* WB2 (R-3m, rhombohedral): BEEF-vdW atomic volume 9.2 A^3/atom [lab value: WB2 (P6/mmm): volume = 8.03 Å³/atom (diffraction)]
* NaTiSe2 (I-4m2): DFT-PBEsol calculated energy band gap 0.00 eV
* Sn2S5 (C2/m, monoclinic): DFT-PBEsol shear sound speed (polycrystalline) 1.774 km/s, θ_D from elastic constants 200.5 K
* W2RuNi (Pmm2, orthorhombic), [001] axis strained uniaxially by -1%: DFT-r2SCAN atomic volume 13.9 A^3/atom
* Ca2CN2Cl2 (C2/m, monoclinic): N12 ΔH_f -1.50 eV/atom
* B5As2Sb3 (Imm2, orthorhombic): GAM atomic volume 16.2 A^3/atom
* delta′-Ti2N (I41/amd), +2% biaxial strain in the (001) plane: PET-OMat-S (machine-learned potential) lowest optical-branch frequency at the BZ center (negative for an imaginary mode) 190.8 cm-1
* Zr4CoPd (P4/mmm, tetragonal), at the lattice parameters of Ti4CoPd: rev-vdW-DF2 DOS near E_F (about ±0.2 eV) 0.780 states/eV per atom
* Ga3AlN3P (R3m), +2% biaxial strain in the (0001) plane: DFT-r2SCAN atomic volume 13.6 A^3/atom
* RhSbS (P213): DFT-r2SCAN (remark: without LO-TO splitting) highest Γ-point phonon frequency 345 cm-1
* Tl5Cl2Br3 (C2/m): DFT-r2SCAN ΔH_f -1.10 eV/atom
* La2Pt2Al (Immm, orthorhombic): HISS calculated energy band gap 0.00 eV
* MgAl2SeS2Te (P1, triclinic): TASK calculated energy band gap 3.82 eV
* Zr6CSb (R-3, rhombohedral): DFT-HSE06 lowest optical-branch frequency at the BZ center (negative for an imaginary mode) 63.53 cm-1
* RuCoNiAl3 (P4mm, tetragonal), +1% (001) biaxial strain: DFT-r2SCAN unit-cell parameter a 2.958 Å, lattice parameter c 8.450 Å, mass density 6.731 g/cm^3, mean nearest-neighbour (NN) spacing 2.508 Å, minimum first-shell distance around Al 2.476 Å, d_max from Al to its first coordination shell 2.958 Å
* Na3InI5Cl (P1, triclinic): r²SCAN+D3(BJ)-ATM atomic volume 35.0 A^3/atom
* Gd2S3-type Y2O3 (Pnma): DFT-PBEsol lowest optical-branch frequency at the BZ center (negative for an imaginary mode) 73.20 cm-1, ε_∞ (isotropic average) 4.844, n_avg (long-wavelength limit, mean over directions) 2.201 [lab value: Y2O3 (Ia-3): electronic permittivity = 3.64, refractive index = 1.87 (at 5000 nm)]
* Ba3In2As3P (C2, monoclinic), under 2 GPa: GLLB-SC calculated minimum direct energy gap 1.988 eV
* ZrTa3C4 (Cmmm, orthorhombic): DFT-r2SCAN intrinsic resistivity at 300 K 22.7 uOhm cm
* Mg2BeO3 (Cc, monoclinic): DFT-HSE06 ΔH_f -2.66 eV/atom
* TaSi (Pnma, orthorhombic), [001] axis strained by +1%, remaining dimensions unchanged: DFT-PBEsol (remark: without LO-TO splitting) highest Γ-point phonon frequency 437 cm-1
* NaGeAs (R3m, rhombohedral): DFT-HSE06 calculated energy band gap 0.78 eV
* ScGe2 (Cmcm, orthorhombic): DFT-r2SCAN unit-cell parameter a 3.874 Å, unit cell dimension b 15.03 Å, lattice parameter c 3.788 Å, mass density 5.729 g/cm^3, mean nearest-neighbour (NN) spacing 2.681 Å, minimum first-shell distance around Sc 2.799 Å
* KLaBaF6 (P3): EV93 ε_∞ (isotropic average) 2.445, n_avg (long-wavelength limit, mean over directions) 1.563, optical anisotropy Δn (n_e − n_o) 0.020